{"formula": "Zr5C2N3", "sg": "C2/m", "case": "+1.5% uniaxial strain along [100], other dimensions held", "xc": "SevenNet-0 (machine-learned potential)", "strain energy [meV atom⁻¹]": 3.512, "σ (uniaxial, tension positive) [GPa]": 5.808}
{"formula": "Mg3Pb5S7Se", "sg": "R3m", "case": "+0.8% biaxial strain in the (0001) plane", "xc": "GGA-PBEsol", "strain energy [meV atom⁻¹]": 0.826, "mean biaxial stress (tension positive) [GPa]": 0.746}
{"formula": "R8 Si", "measured": "Si (Fd-3m): smallest direct gap = 3.37 eV (298 K)", "xc": "HSE06 hybrid DFT", "remark": "doubtful: the gap is so narrow that the bands may be crossed or inverted", "theoretical E_g^dir [eV]": 1.157}
{"formula": "Ti2TaNbN4", "sg": "Pmm2", "xc": "rVV10", "ΔH_f [eV/atom]": -1.41}
{"formula": "Ta4W4SiCN4", "sg": "C222", "xc": "GGA-PBEsol", "ΔH_f [eV/atom]": -0.22}
{"formula": "Zn2SSe", "sg": "P3m1", "case": "+1% uniaxial strain along [0001]", "xc": "MACE-MPA-0 (machine-learned potential)", "cell volume per atom [Å³/atom]": 22.1}
{"formula": "AuCu2", "sg": "P-3m1", "case": "-3% uniaxial strain along [0001], other dimensions held", "xc": "revPBE", "remark": "doubtful", "strain energy [meV atom⁻¹]": 8.264}
{"formula": "B20 NiSi", "measured": "NiSi (Pnma): volume = 12.15 Å³/atom (diffraction)", "xc": "DFT-LDA", "cell volume per atom [Å³/atom]": 10.9}